crystal  space group  theory  remark  volume [A^3/atom]  experiment
ClI3K4  Pm-3m  DFT (PBEsol)  -  40.6  -
GeO8Zr3  I-42m  DFT (PBEsol)  -  10.9  volume 10.91 Å³/atom (diffraction)
hexagonal LaH3O3  P63/m  SevenNet-0 (machine-learned potential)  -  10.4  -
AgK2Sb  Cmcm  DFT (PBE)  -  35.3  AgK2Sb (C2221): volume 33.97 Å³/atom (diffraction)
NaNbS2  P63/mmc  MACE-MPA-0 (machine-learned potential)  -  18.3  volume 17.81 Å³/atom (diffraction)
Al2As2GaP  Cm  GFN1-xTB (tight binding)  -  22.1  -
GeSiO4  C2  rSCAN  -  15.5  -
C2MoTa  P-6m2  SevenNet-l3i5 (machine-learned potential)  -  11.0  -
AlGaN4Sc2  Cm  DFT (PBE)  -  10.4  -
AlInN10Sc8  P-1  DFT (PBE)  -  11.4  -
I6PbSrTl2  C2/m  AM05  -  41.2  -
AgPdMn2As2  P-4m2  PET-OMat-S (machine-learned potential)  not the ground state  16.9  -
pyrite-type copper diselenide  -  DFT (PBEsol)  -  18.5  CuSe2 (Pnnm): volume 19.43 Å³/atom (diffraction)
anatase-type stannic oxide  I41/amd  rigid-ion Morse (force field)  -  13.2  SnO2 (P42/mnm): volume 11.92 Å³/atom (diffraction)
Ag4Ir3Pt  P-6m2  PET-OMat-S (machine-learned potential)  -  16.0  -
Li4O3S  P3m1  DFT (PBEsol)  -  9.9  -
Al5AsN2P2  R3m  SevenNet-0 (machine-learned potential)  -  16.6  -
niobium diboride  Cmmm  DFT (PBE)  -  9.3  -
arsenic  Pm-3m  DFT (PBEsol)  -  19.5  As (R-3m): volume 21.52 Å³/atom (299 K, diffraction)
Mo3W  P4/mmm  DFT (PBEsol)  -  15.4  -
GeO8SiSn2  I-4  DFT (PBEsol)  -  10.1  -
CNNbTa  I-4m2  DFT (PBEsol)  -  10.7  -
cadmium hafnate  R3c  vdW-DF2  -  13.7  -
CdO2Zn  Cmmm  SevenNet-l3i5 (machine-learned potential)  -  15.3  -